Calculated properties

r2SCAN run on Sr7Hf(BO3)6 (R-3), no spin finished: volumetric mass density = 4.48 g/cc, crystal binding energy relative to isolated atoms = 6.48 eV/atom
r2SCAN run on Mg4Cu (P4/nbm) finished: magnetic moment per atom = 0.0 μB per atom
AFQMC on cohesion (against r2SCAN+rVV10) run on SrMg2Bi2 (P-3m1) finished: change in cohesive energy on going from DFT to auxiliary-field QMC = -0.13 eV/atom
LDA run on rock-salt ThS, compare: mixture finished: V_LDA = 22.28 Å3/atom, energy of formation ΔEf (DFT-LDA) = -2.014 eV/atom; vs observed: volume = 22.80 Å³/atom (diffraction), formation enthalpy = -94.5 kcal/mol, or -2.05 eV/atom (single crystal, 298 K)